Within r2SCAN+U, CoFe2F6 in P42/mnm is found to have a volume of 12.1 Å³ per atom.
trigonal IIrTe in P3m1 was studied in rev-vdW-DF2, where its volume equals 27.5 Å³ per atom.
cubic cesium titanium iodide in Fm-3m was studied in r2SCAN+rVV10, where its net moment equals 0.00 μB per atom.
Experimentally, KTaO3 (Pm-3m) has a density of 6.97 g/cm³ (perovskite). Within DFT (PBE), KTaO3 in Pm-3m is found to have a density of 6.83 g/cm³, an energy above competing phases of -74 meV/atom and a cohesive energy of 6.33 eV/atom.
monoclinic LiCl·6H2O in C2 was studied in r2SCAN+D3, where its net moment equals 0.00 μB per atom.
Within the RPA on formation and cohesion (on PBEsol's orbitals), rhombohedral Co2Ge4Li in R-3m is found to have a cohesive energy by the RPA of 3.65 eV per atom.
In the lab, SbSI (Pnma) shows a band gap of 1.9 eV (powder, room-temperature diffuse reflectance). Within an optimally tuned hybrid with spin-orbit coupling, paraelectric antimony sulfoiodide is found to have a computed band gap of 2.32 eV.
rhombohedral Re2Rh2W in R-3m (no spin) was studied in DFT (r2SCAN), where its volume equals 14.5 Å³ per atom.
Experiment gives PbF2 (CaF2 type, Fm-3m) a band gap of 5.0 eV (approximate). Within hybrid DFT (HSE06), α-lead fluoride is found to have a computed least direct gap of 5.08 eV.
Within DFT (r2SCAN), YSiTe3 in P21/c is found to have a volume of 30.9 Å³ per atom.
rhombohedral FeHg3Se4 in R3m was studied in DFT (r2SCAN), where its energy of formation equals -0.24 eV per atom.
(NS2F4)(AsF6) in P21 was studied in r2SCAN+D4, where its computed band gap equals 5.24 eV.
tetragonal Co5Mn2Sb in P4/mmm (transition: Curie) was studied in PBE linear response, where its Curie-Weiss temperature by linear response equals 1038 K and its magnon bandwidth by linear response equals 883 meV.
Within DFT (r2SCAN), tetragonal cerium oxychloride in P4/nmm is found to have a largest atomic moment of 0.94 μB.
Within r2SCAN with independent particles and HSE06's gap, where absorption reaches 1 per μm, chalcopyrite lithium gallium selenide (gap: HSE06, wavelength: 589, thickness: 500) is found to have a photon energy at which absorption reaches 1 per μm of 3.15 eV.
Within DFT (PBE), PdTiF8 in Imm2 (species: F2) is found to have an energy to give off F2 of 1.78 eV per molecule and a mass that the first step gives off as F2 of 6.2 %.
Within DFT (r2SCAN), tetragonal BaI5Li4 in P4/nmm is found to have an energy of formation of -1.38 eV per atom.
Within DFT (r2SCAN), tetragonal AlFeO8Sr4 in P4/mmm is found to have a volume of 12.9 Å³ per atom.
Within r2SCAN0, vacancy-ordered double perovskite cesium hafnium chloride is found to have an energy of formation of -2.38 eV per atom.
Within DFT (r2SCAN), tetragonal C2Co16Ga7Ti8 in I4/mmm is found to have an energy of formation of -0.40 eV per atom.
Within DFT (r2SCAN), ScAlSi in I4/mmm is found to have a density of 3.22 g/cm³, an energy above competing phases of 29 meV/atom, a cohesive energy of 4.69 eV/atom and a states at Fermi level of 0.41 per eV per atom.
Experimentally, GaAs0.5P0.5 (alloy, F-43m) has a smallest direct gap of 2.04 eV (polycrystal, 1e+17 carriers per cm³, 300 K, electroreflectance). Within G0W0 from r2SCAN, chalcopyrite GaAs0.5P0.5 (start: r²SCAN) is found to have a least direct gap by G0W0 from r2SCAN of 2.14 eV and an excess of the least direct gap over the band gap by G0W0 from r2SCAN of 0.00 eV.
monoclinic GeN2Sr in P2_1/c was studied in DFT (r2SCAN), where its volume equals 15.2 Å³ per atom.
Ni2MnGe in I4/mmm was studied in DFT (r2SCAN), where its density equals 8.43 g/cm³, its energy above competing phases equals 11 meV/atom, its cohesive energy equals 4.40 eV/atom and its states at Fermi level equals 0.39 per eV per atom.